Q: What does r2SCAN meta-GGA give for rhombohedral ordered GaP0.8As0.2(11-20) surface (space group R3m, #160) (7.8 Å thick film)?
A: The computed band gap is 1.40 eV.
In the lab, bulk GaP0.8As0.2 (alloy, F-43m) shows a band gap of 2.2 eV (300 K).

Q: What does DFT (PBEsol) give for hexagonal MoP(11-20) surface (9.6 Å thick film)?
A: The computed band gap is 0.00 eV.
Experimentally, bulk MoP (P-6m2) has a band gap of 0 eV (a metal, no gap).

Q: What does WC give for tetragonal SrCu2Sb2(110) surface (space group P4/nmm, #129) (9.0 Å thick film)?
A: The computed band gap is 0.00 eV.
As measured, bulk SrCu2Sb2 (P4/nmm) has a band gap of 0 eV (a metal, no gap).

Q: What does PBE+D3(BJ) give for orthorhombic BiSbS3 (space group Pnma, #62)?
A: The computed band gap is 1.04 eV.

Q: What does WC give for tetragonal AgAlTe2 (space group I-42d, #122)?
A: The computed band gap is 0.93 eV.
Experimentally, it has a band gap of 2.3 eV.

Q: What does DFT (PBEsol) give for SnSiGe2O8 (space group Imm2)?
A: The computed band gap is 1.75 eV.

Q: What does HSE06@PBE give for orthorhombic MgZn2O3(010) surface (space group Imm2, #44) (4.8 Å thick film)?
A: The computed band gap is 3.61 eV.
When MgZn2O3 (alloy, P63mc) is measured, the band gap is 3.99 eV (film, optical transmission).

Task: estimate the DFT (PBE) result for rhombohedral MoRe (space group R-3m, #166).
Answer: computed band gap 0.00 eV
When MoRe (phase not stated) is measured, the band gap is 0 eV (a metal, no gap).